Calculated properties

| Compound | Space group | Case | Functional | Remark | Result | measured |
|---|---|---|---|---|---|---|
| FeB | P-6m2 | - | r2SCAN | - | volume 8.0 Å³ per atom | FeB (Pnma): volume 8.23 Å³/atom (300 K, diffraction) |
| V2Ca2O7 | P-1, no. 2 | - | r2SCAN | - | bulk modulus 76 GPa | - |
| Zr7Ca2O16 | P-1, no. 2 | - | r2SCAN | - | static permittivity 23.0 | - |
| Y2Sb2B3N3Te6 | P3 | - | rev-vdW-DF2 | - | energy of formation -0.96 eV per atom | - |
| Nb2I5Br | Pmmn, no. 59 | (010) slab | r2SCAN+rVV10 | - | surface energy 0.13 J/m² | - |
| PtMgO3 | P21/c, no. 14 | - | HSE06 | - | computed band gap 3.48 eV | - |
| SnBa2 | Fm-3m, no. 225 | (111) slab | r2SCAN+rVV10 | - | surface energy 0.40 J/m² | - |
| δ′-NbN | - | spin-orbit: if heavy | phonons alone in r2SCAN, at 300 K | - | phonon-limited resistivity at 300 K 17.89 μΩ cm; mean free path of electrons at 300 K in r2SCAN, with any correction for spin-orbit coupling 15.5 nm | NbN (phase not stated): resistivity 58 μΩ cm |
| Sn3O4 | P42/mbc | (110) surface | r2SCAN | - | ionization potential 4.80 eV | - |
| ZrLiCsS3 | Cmcm, no. 63 | - | HSEsol | - | electronic permittivity 5.48; lowest optical vibration at Γ 45 cm⁻¹; highest vibration at Γ, with the longitudinal shift 521 cm⁻¹ | - |
| Co3Ge | P63/mmc, no. 194 | - | r2SCAN | - | density 9.18 g/cm³; energy above competing phases 117 meV/atom; cohesive energy 4.45 eV/atom; states at Fermi level 0.86 per eV per atom | - |
| AlMg2AgTe4 | I-4, no. 82 | - | HSE06 | - | energy of formation -0.76 eV per atom | - |
| wurtzite GaSb | P63mc, no. 186 | - | HSE06 with spin-orbit coupling | - | excess of the least direct gap over the band gap by HSE06 with spin-orbit coupling 0.00 eV; narrowing of HSE06's band gap by spin-orbit coupling 0.26 eV | - |
| Be2PN3 | Cc | - | r2SCAN | - | bulk modulus 231 GPa | - |
| Ni2Y2O7 | Fd-3m, no. 227 | temperature: 300, grain: 50 | r2SCAN | - | lattice thermal conductivity in its best direction at 300 K by the Boltzmann equation in r2SCAN 9.97 W/(m K); mean lattice thermal conductivity with one isotope of each element at 300 K by the Boltzmann equation in r2SCAN 10.01 W/(m K); share of the heat-carrying phonons' scattering that is by four-phonon collisions at 300 K by the Boltzmann equation in r2SCAN 12.7 %; free path beyond which half of the heat is carried at 300 K by the Boltzmann equation in r2SCAN 76.4 nm; lattice thermal conductivity along a at 300 K by the Boltzmann equation in r2SCAN 9.97 W/(m K); lattice thermal conductivity along b at 300 K by the Boltzmann equation in r2SCAN 9.97 W/(m K) | - |
| Bi2(CO3)F4 | Ama2 | - | rev-vdW-DF2 | - | density 6.99 g/cm³; energy above competing phases 11 meV/atom | - |
| CrAlO3 | R3c, no. 161 | element: Cr | PBEsol+U+V (U and V by linear response) | - | band gap by PBEsol+U+V 4.13 eV | - |
| CrGe2 | I4/mmm, no. 139 | - | r2SCAN | - | volume 15.4 Å³ per atom | - |
| Rb2ErCl5 | Pnma | - | r2SCAN+rVV10 | - | bulk modulus 19 GPa | - |
| NiMnO3 | Pnma | (140) surface | r2SCAN+U | - | ionization potential 6.69 eV | - |
| Al2Zn5Mg2O14H14Br4Cl2F4 | P-1, no. 2 | - | r2SCAN+rVV10 | - | bulk modulus 37 GPa | - |
| V2NiO6 | C2/m, no. 12 | - | r2SCAN+U | the magnetic order is undecided | largest atomic moment 1.69 μB; magnetisation 0.00 T; lead of parallel spins over the best other order 0.0 meV per magnetic atom | - |
| BaTeF6 | P21, no. 4 | - | r2SCAN+rVV10 | - | shear modulus 19 GPa; Young's modulus 51 GPa | - |
| Ti2MgGe2O9 | C2/c, no. 15 | - | a fit to the RPA's screening (on r2SCAN's bands) | - | inverse range of the screening 1.45 Å⁻¹ | - |